{"formula": "Zn3MoO6", "sg": "R3", "xc": "GGA-PBEsol", "remark": "without LO-TO splitting", "highest Γ-point phonon frequency [cm-1]": 784}
{"formula": "Al3As2Sb", "sg": "P3m1", "xc": "PET-MAD-S 1.6 (machine-learned potential)", "remark": "without LO-TO splitting", "highest Γ-point phonon frequency [cm-1]": 377}
{"formula": "AlInSc4", "sg": "P-6m2", "case": "+1.5% shear strain between [0001] and [1-100]", "xc": "GGA-PBEsol", "remark": "without LO-TO splitting", "highest Γ-point phonon frequency [cm-1]": 285}
{"formula": "Cd2H2O3", "sg": "P-3m1", "xc": "HSE06+D3(BJ)", "remark": "without LO-TO splitting", "highest Γ-point phonon frequency [cm-1]": 3889}
{"formula": "ZnS", "sg": "P3m1", "case": "+2.4% biaxial strain in the (0001) plane", "xc": "r²SCAN", "remark": "without LO-TO splitting", "highest Γ-point phonon frequency [cm-1]": 334, "experimental value": "unstrained ZnS (F-43m): highest zone-centre phonon 277 cm⁻¹ (Raman scattering at room temperature)"}
{"formula": "AlAs4Ga2In", "sg": "Amm2", "case": "-3% uniaxial strain along [100]", "xc": "GGA-PBEsol", "remark": "without LO-TO splitting", "highest Γ-point phonon frequency [cm-1]": 356}
{"formula": "Ag4PdSr", "sg": "P-6m2", "case": "-3% biaxial strain in the (10-10) plane", "xc": "GGA-PBEsol", "remark": "without LO-TO splitting", "highest Γ-point phonon frequency [cm-1]": 231}
{"formula": "BiNiPd", "sg": "P-62m", "xc": "GGA-PBEsol", "remark": "without LO-TO splitting", "highest Γ-point phonon frequency [cm-1]": 256}
{"formula": "RbLiCd3O4", "sg": "Cm", "xc": "HSE", "remark": "without LO-TO splitting", "highest Γ-point phonon frequency [cm-1]": 524}
{"formula": "BKO4Ti", "sg": "I-4", "xc": "PET-OMat-S (machine-learned potential)", "remark": "without LO-TO splitting", "highest Γ-point phonon frequency [cm-1]": 1015}
{"formula": "N3TaZr2", "sg": "Immm", "case": "on the lattice of Zr2VN3", "xc": "r²SCAN", "remark": "without LO-TO splitting", "highest Γ-point phonon frequency [cm-1]": 549}
{"formula": "Ba3O4Sr", "sg": "Cmmm", "xc": "GGA-PBEsol", "remark": "without LO-TO splitting", "highest Γ-point phonon frequency [cm-1]": 408}
{"formula": "ZrPt2S2Te4", "sg": "P3m1", "case": "+0.75% biaxial strain in the (0001) plane", "xc": "rVV10", "remark": "without LO-TO splitting", "highest Γ-point phonon frequency [cm-1]": 272}
{"formula": "Si", "sg": "Ia-3", "xc": "GGA-PBEsol", "remark": "without LO-TO splitting", "highest Γ-point phonon frequency [cm-1]": 456, "experimental value": "Si (diamond cubic, Fd-3m): highest zone-centre phonon 520 cm⁻¹ (single crystal, micro-Raman)"}
{"formula": "BaO6PdPt2", "sg": "Cmmm", "xc": "HSE", "remark": "without LO-TO splitting", "highest Γ-point phonon frequency [cm-1]": 731}
{"formula": "Ca2H2Se", "sg": "P-3m1", "xc": "GGA-PBEsol", "remark": "without LO-TO splitting", "highest Γ-point phonon frequency [cm-1]": 945}
{"formula": "InLuMg2Y2", "sg": "P-3m1", "case": "+1.5% biaxial strain in the (0001) plane, other dimensions held", "xc": "r²SCAN", "remark": "without LO-TO splitting", "highest Γ-point phonon frequency [cm-1]": 241}
{"formula": "S", "sg": "C2/m", "xc": "LDA", "remark": "without LO-TO splitting", "highest Γ-point phonon frequency [cm-1]": 730, "experimental value": "S (orthorhombic S8, Fddd): highest zone-centre phonon 470 cm⁻¹ (powder, Raman)"}
{"formula": "fluorite-type PtAl2", "sg": "Fm-3m", "case": "-2.4% uniaxial strain along [001]", "xc": "GGA-PBEsol", "remark": "without LO-TO splitting", "highest Γ-point phonon frequency [cm-1]": 321}
{"formula": "AuCsPbTe2", "sg": "Cmme", "xc": "GGA-PBEsol", "remark": "without LO-TO splitting", "highest Γ-point phonon frequency [cm-1]": 193}
{"formula": "AlAs3Ga3Sb", "sg": "Amm2", "xc": "HSE", "remark": "without LO-TO splitting", "highest Γ-point phonon frequency [cm-1]": 342}
{"formula": "MgPt2ScSr", "sg": "I-4m2", "case": "on the lattice of SrMgTiPt2", "xc": "GGA-PBEsol", "remark": "without LO-TO splitting", "highest Γ-point phonon frequency [cm-1]": 326}
{"formula": "OP2SSe", "sg": "P1", "case": "on the lattice of As2OSeS", "xc": "HSE", "remark": "without LO-TO splitting", "highest Γ-point phonon frequency [cm-1]": 904}
{"formula": "HfN2Ti3", "sg": "Imma", "xc": "r²SCAN", "remark": "without LO-TO splitting", "highest Γ-point phonon frequency [cm-1]": 633}